compound & space group & functional & E_form [eV atom⁻¹] & expt. \\
\hline
tetragonal LaSrC₄ & P4/mmm & DFT (r2SCAN) & -0.20 & - \\
orthorhombic GaInHgTe₄ & P2₁2₁2₁ & r2SCAN+rVV10 & -0.36 & - \\
LiZnAlP2 & I212121 & r2SCANh & -0.67 & - \\
monoclinic Nb₄CaNa₂O₈ & P2/c & hybrid DFT (HSE06) & -2.53 & - \\
triclinic InPSe₂S₂ & P1 & r2SCAN+rVV10 & -0.42 & - \\
rhombohedral Zn₁₅Mg₂Y₂ & R-3m & DFT (r2SCAN) & -0.27 & - \\
cubic Al₃ZnRh₄ & Im-3m & DFT (r2SCAN) & -1.03 & - \\
Ta16B15 & Imm2 & DFT (r2SCAN) & -0.81 & - \\
CuHf4S8 & F-43m & r2SCAN+rVV10 & -1.66 & - \\
orthorhombic PbRa & Cmcm & DFT (r2SCAN) & -0.67 & - \\
HfTiO4 & I41/amd & DFT (r2SCAN) & -3.48 & HfTiO4 (orthorhombic alpha-PbO2 type, disordered, Pbcn): formation enthalpy -2034 kJ/mol (powder, 298 K, oxide-melt solution calorimetry with tabulated oxide enthalpies) \\
trigonal LiSiC & P-3m1 & hybrid DFT (HSE06) & -0.11 & - \\